Simulation summary

Q: What does r2SCAN meta-GGA give for TmMgPd2H3 (space group R-3m, No. 166)?
A: The V/N is 11.5 Å³ per atom.

Q: What does r2SCAN meta-GGA give for Li2CuBN2 (space group P-3m1, No. 164)?
A: The V/N is 11.7 Å³ per atom.

Q: What does r2SCAN meta-GGA give for Ni3Fe3Se5S3 (space group Pm, No. 6)?
A: The V/N is 17.4 Å³ per atom.

Task: estimate the r2SCAN meta-GGA result for SrInGaO4 (space group Pnma, No. 62).
Answer: electronic part of the relative permittivity at the r²SCAN level 3.40

Q: What does DFT (PBE) give for Cs2Se (space group Fm-3m, No. 225)?
A: The net magnetization is 0.00 Bohr magnetons per atom.

Task: estimate the DFT (PBE) result for LiIrSn4 (space group I422).
Answer: formation energy from the elements -0.17 eV atom⁻¹

Q: What does DFT (PBE) give for Na3AlH4I2 (space group Cmc21, No. 36)?
A: The net magnetization is 0.00 Bohr magnetons per atom.

Task: estimate the r2SCAN meta-GGA result for La3AgCd3Sn2 (space group P-62m, No. 189).
Answer: net magnetization 0.00 Bohr magnetons per atom

Task: estimate the r2SCAN+rVV10 result for KPd3Br7 (space group R3, No. 146).
Answer: mass density 5.18 g/cm3, formation energy ΔEcp relative to the most competing phases 132 meV per atom and cohesive energy 2.80 eV atom⁻¹

Q: What does r2SCAN meta-GGA give for Fe2AlB2 (space group P4/mbm)?
A: The V/N is 8.8 Å³ per atom.
Measurements on Fe2AlB2 (Cmmm) find a volume of 9.28 Å³/atom (diffraction).

Q: What does HSE06 hybrid DFT give for Ca2Hf3O8 (space group R-3m, No. 166)?
A: The calculated Eg is 5.77 eV.

Q: What does r2SCAN meta-GGA give for Ca4GaGe (space group P4/mmm, No. 123)?
A: The mass density is 2.63 g/cm3, the formation energy ΔEcp relative to the most competing phases is 76 meV per atom, the cohesive energy is 3.00 eV atom⁻¹ and the DOS at the Fermi level is 0.58 per eV per atom.

Task: estimate the r2SCAN meta-GGA result for SrCo3Ga2 (space group P6/mmm, No. 191).
Answer: max. atomic moment 1.45 μB, magnetic polarization J 0.42 T, absolute DOS spin polarization at EF 35 % and min(E_non-FM) − EFM 24 meV per magnetic atom

Task: estimate the r2SCAN meta-GGA result for Mn6FeIrGe (space group Pmn21).
Answer: net magnetization 0.00 Bohr magnetons per atom

Task: estimate the r2SCAN+U+rVV10 result for LiFeW3Cl12 (space group P312, No. 149).
Answer: V/N 22.9 Å³ per atom

Task: estimate the DFT (PBE) result for LaWBO6 (space group P21, No. 4).
Answer: calculated Eg 3.96 eV

Task: estimate the r2SCAN meta-GGA result for SrAgP (space group P63/mmc).
Answer: electronic part of the relative permittivity at the r²SCAN level 11.05

Q: What does the RPA on formation and cohesion (on PBEsol's orbitals) give for Li3NiCu5Ge3 (space group P3m1, No. 156)?
A: The compound formation energy from RPA total energies is -0.21 eV atom⁻¹.

Q: What does r2SCAN meta-GGA give for TiBH (space group R-3m, No. 166)?
A: The net magnetization is 0.00 Bohr magnetons per atom.

Q: What does r2SCAN+U give for Na2MnSiO4 (space group Pc, No. 7) (element: Na)?
A: The avg. E_bind of Na in the lattice is 3.50 eV atom⁻¹, the mean deinsertion voltage from the starting composition to the Na-free host is 3.50 V, the Na-induced volumetric strain with respect to the empty framework is 23.3 %, the E_hull of the fully Na-depleted phase (that phase excluded from the hull) is 339 meV per atom and the hull distance of the fully Na-depleted structure is 339 meV per atom.

Q: What does r2SCAN meta-GGA give for BaSrYRuO6 (space group F-43m, No. 216)?
A: The formation energy from the elements is -2.72 eV atom⁻¹.

Q: What does r2SCAN linear response give for VTcCl4F2 (space group C2/m, No. 12) (transition: Curie)?
A: The Weiss constant θ from linear-response Jij is -579 K and the linear-response magnon bandwidth W is 129 meV.

Task: estimate the HSE06 hybrid DFT result for K3TeF (space group Pm-3m, No. 221).
Answer: calculated Eg 3.48 eV

Q: What does r2SCAN meta-GGA give for KAuTe (space group Cmcm, No. 63)?
A: The mass density is 5.66 g/cm3, the formation energy ΔEcp relative to the most competing phases is 19 meV per atom and the cohesive energy is 2.93 eV atom⁻¹.

Task: estimate the HSE06 hybrid DFT result for CsTaSe3 (space group P63/mmc, No. 194).
Answer: calculated Eg 0.00 eV

Task: estimate the DFT (PBE) result for UNb3B6 (space group Amm2, No. 38).
Answer: formation energy from the elements -0.24 eV atom⁻¹

Q: What does r2SCAN meta-GGA give for Tl3CrTe3 (space group P63/m)?
A: The formation energy from the elements is -0.34 eV atom⁻¹.

Q: What does r2SCAN meta-GGA give for CaCu5-type GdCu5?
A: The max. atomic moment is 7.09 μB, the magnetic polarization J is 0.99 T, the absolute DOS spin polarization at EF is 18 % and the min(E_non-FM) − EFM is 3 meV per magnetic atom.

Q: What does r2SCAN meta-GGA give for EuCo2As2 (space group I4/mmm, No. 139)?
A: The formation energy from the elements is -0.66 eV atom⁻¹.

Q: What does r2SCAN+U give for LiCo2CrO4 (space group P2/c, No. 13)?
A: The formation energy from the elements is -1.78 eV atom⁻¹.

Q: What does HSE06+D3 give for cubic perovskite TlMnCl3 (space group Pm-3m, No. 221)?
A: The formation energy from the elements is -1.57 eV atom⁻¹.

Task: estimate the DFT (PBE) result for L12 Pd3Sn (space group Pm-3m).
Answer: V/N 16.5 Å³ per atom
In the lab, it shows a volume of 15.71 Å³/atom (diffraction).